Simulation summary

G0W0 with spin-orbit coupling run on chalcopyrite MgSiAs₂ finished: theoretical electronic band gap = 2.05 eV [expt.: band gap = 1.83 eV]
Boltzmann equation in the hybrid HSE06 run on Zn4OSe3 [P-43m] finished: proportion of lattice thermal conductivity due to interband phonon tunnelling at 300 K (Boltzmann transport, HSE06) = 2.07 %, HSE06 Boltzmann-transport lattice thermal conductivity anisotropy (highest/lowest direction) at 300 K = 1.00, lowest directional lattice thermal conductivity at 300 K from the Boltzmann transport equation with HSE06 = 8.07 W/(m·K), average phonon linewidth-to-frequency ratio at 300 K from the Boltzmann transport equation with HSE06 = 1.41 %, average κL at 300 K (HSE06, BTE) = 8.07 W/(m·K), directionally averaged HSE06 κL at 300 K with 20 nm grains = 2.41 W/(m·K)
r²SCAN+rVV10 run on orthorhombic WF₆, (111) surface plane finished: E_surf = 0.13 J/m²
r²SCAN run on Ti₅Al₂C₂N [R-3m, #166] finished: heat of formation = -1.04 eV atom⁻¹